orthorhombic TiNbSi2 (Cmmm, #65), under biaxial strain of +1.2% in the (001) plane by DFT (PBEsol) => V/N 15 Å^3/atom
δ′-dititanium nitride by r2SCAN+rVV10 => density of states within about 0.2 eV of the Fermi energy 0.431 states/eV per atom
monoclinic potassium hexabromostannate, under biaxial strain of -1.5% in the (001) plane by r2SCAN+rVV10 => average electron effective mass 0.62 m0
hexagonal Sc2BiAlO6 (P-6m2, #187) by DFT (PBEsol) => formation energy -2.6 eV per atom
orthorhombic Hf2TiMoSi4 (Pmmm, #47), at p = 12 GPa by r2SCAN meta-GGA => V/N 15 Å^3/atom
Cr2MoO6 (Aea2) by PBE+U => V/N 13 Å^3/atom
SnSb2Te4, sheet by DFT-LDA => E_vac − E_CBM 4.4 eV
PtAu (P4/mmm) by RPBE => V/N 17 Å^3/atom
monoclinic FeCl2 (ferrous chloride) (C2/m, #12), under uniaxial strain of +1.5% in the [010] direction by r2SCAN meta-GGA (remark: not the ground state) => magnetic moment per atom 0.0 Bohr magnetons per atom; vs measured: unstrained FeCl2 (R-3m): saturation moment per atom = 1.467 μB (single crystal, in a saturating field, 4.2 K, saturation magnetisation above the metamagnetic transition)
GaAl3N4 (P-43m), -1% biaxial strain in the (001) plane by DFT (PBEsol) => total energy per atom referenced to zero strain 1.875 meV per atom, average in-plane normal stress (+ tensile, − compressive) -2.817 GPa
tetragonal ordered ZrGe0.5Si0.5O4 (I-4, #82), under biaxial strain of +1% in the (100) plane by DFT (PBE) (remark: doubtful) => average electron effective mass 1.49 m0
orthorhombic Na2GeS3 (Cmc2_1, #36), lattice parameters set to Ag2GeS3 values by r2SCAN meta-GGA => avg. NN distance rNN 2.331 angstrom, average Na-site bond length (4 nearest neighbors) 2.693 angstrom
orthorhombic Nb3AsP2 (Fdd2, #43) by LAK (remark: doubtful: it includes the strain energy of another functional's geometry) => formation energy -0.9 eV per atom
orthorhombic ordered PbHf0.5Ti0.5O3 (Pmm2, #25) by MS2 (remark: doubtful: it includes the strain energy of another functional's geometry) => formation energy -2.6 eV per atom
hexagonal Na2LiSbO4 (P-6m2, #187) by r2SCAN+D3(BJ) => V/N 12 Å^3/atom
trigonal Bi7AsSe4 (P3m1, #156), +4.5% shear deformation between [1-100] and [0001] by PBE+D3(BJ) => density of states within about 0.4 eV of the Fermi energy 0.387 states/eV per atom, shear stress 0.740 GPa
orthorhombic BaZn2 (Imma, #74), under biaxial strain of -3% in the (001) plane by DFT (PBE) => maximum distance from Ba to its first-shell neighbors 4.458 angstrom
NaFe4Sb12 skutterudite, under biaxial strain of +3% in the (001) plane by SevenNet-l3i5 (machine-learned potential) => total energy per atom referenced to zero strain 18.07 meV per atom, average in-plane normal stress (+ tensile, − compressive) 3.951 GPa
trigonal ScGe2GaTe5 (P3m1, #156), under biaxial strain of +1% in the (0001) plane by rVV10 => V/N 30 Å^3/atom
rhombohedral Ge2GaSbTe5 (R3m, #160) by rev-vdW-DF2 => V/N 29 Å^3/atom
rosiaite-type strontium metaantimonate by DFT (PBE) => lowest Γ-point phonon frequency excluding acoustic modes (imaginary reported as negative) 117.4 cm-1, mean high-frequency relative permittivity 3.459, mean long-wavelength refractive index 1.860
hcp copper, under uniaxial strain of +3% in the [11-20] direction by GFN1-xTB (tight binding) => total energy per atom referenced to zero strain 1.782 meV per atom, uniaxial tensile stress (negative in compression) 1.363 GPa
monoclinic sodium carbonate, under biaxial strain of +1.2% in the (001) plane by DFT-LDA => V/N 11 Å^3/atom; vs measured: unstrained Na2CO3 (C2/m): volume = 11.52 Å³/atom (diffraction)
brookite (titanium dioxide) by DFT-LDA => V/N 10 Å^3/atom; vs measured: volume = 10.72 Å³/atom (diffraction)